First-principles data

When Cu15Ni (P-6m2) is calculated with HSE12s, the volume is 12.1 Å^3/atom.
When AuLa5S8 (I-4) is calculated with GGA-PBEsol, the volume is 22.6 Å^3/atom.
When CrAs2Se6 (R3) (+2.4% biaxial strain in the (0001) plane) is calculated with r²SCAN+rVV10, the volume is 26.6 Å^3/atom.
We ran HSE on chalcopyrite cadmium silicon diarsenide and found that its volume is 23.9 Å^3/atom.
We ran MACE-MPA-0 (machine-learned potential) on H4MgRb2 (I4/mmm) and found that its volume is 17.7 Å^3/atom.
When Zr2TiCu3 (P4/mmm) is calculated with EAM (force field), the volume is 15.6 Å^3/atom.
We ran GGA-PBEsol on Mo3Nb3W (Fmm2) and found that its volume is 16.2 Å^3/atom.
When BaLaNO (R3m) (-1.6% biaxial strain in the (0001) plane) is calculated with MACE-MPA-0 (machine-learned potential), the volume is 19.6 Å^3/atom.
We ran rev-vdW-DF2 on zirconium disulphide (ZrS2) (R-3m) and found that its volume is 22.7 Å^3/atom.
When Ir3O8Ru (Immm) (-3% biaxial strain in the (100) plane) is calculated with vdW-DF, the volume is 10.7 Å^3/atom.
We ran MACE-MPA-0 (machine-learned potential) on IrMn2O4 (Imma) (Imma order with 46% unlike pairs) (remark: not the ground state) and found that its volume is 11.8 Å^3/atom.
We ran PET-MAD-S 1.6 (machine-learned potential) on PtSbS (P213) and found that its volume is 20.5 Å^3/atom.
When MoNi3 (Pmmn) is measured, the volume is 11.90 Å³/atom (diffraction). When gamma-MoNi3 is calculated with GAM, the volume is 11.9 Å^3/atom.
We ran rVV10 on MnMo2S2Se4 (P3m1) (remark: not the ground state) and found that its volume is 20.3 Å^3/atom.
We ran PET-OMat-S (machine-learned potential) on Mg2Pd3Pt (Cmmm) (+2.25% biaxial strain in the (001) plane) and found that its volume is 16.0 Å^3/atom.
We ran SevenNet-0 (machine-learned potential) on LiFeBr2I2 (C2) (-0.75% biaxial strain in the (001) plane) and found that its volume is 37.0 Å^3/atom.
We ran SevenNet-0 (machine-learned potential) on CuFeGe (Cmcm) and found that its volume is 13.1 Å^3/atom.
We ran SevenNet-0 (machine-learned potential) on Fe3MnNi7Pt (Pmmm) and found that its volume is 11.6 Å^3/atom.
We ran PET-MAD-S 1.6 (machine-learned potential) on BiGa2Sb (Pmm2) and found that its volume is 30.5 Å^3/atom.
When Pb5Se4Te (Immm) is calculated with PET-OMat-S (machine-learned potential), the volume is 31.1 Å^3/atom.
Experimentally, InF3 (R-3c) has a volume of 15.19 Å³/atom (diffraction). When indium trifluoride (InF3) (R-3c) is calculated with PET-OMat-S (machine-learned potential), the volume is 16.2 Å^3/atom.
When Nb3Se8Zr (R-3m) (-2.4% biaxial strain in the (0001) plane) is calculated with GFN1-xTB (tight binding) (remark: doubtful: it relaxed to a cell whose proportions differ from the given one's by over 8%), the volume is 18.6 Å^3/atom.
When MgMnSe2 (P-4m2) (-1% biaxial strain in the (001) plane) is calculated with PET-OMat-S (machine-learned potential), the volume is 26.1 Å^3/atom.
When AlB2-type niobium diboride is calculated with PET-OMat-S (machine-learned potential), the volume is 9.3 Å^3/atom.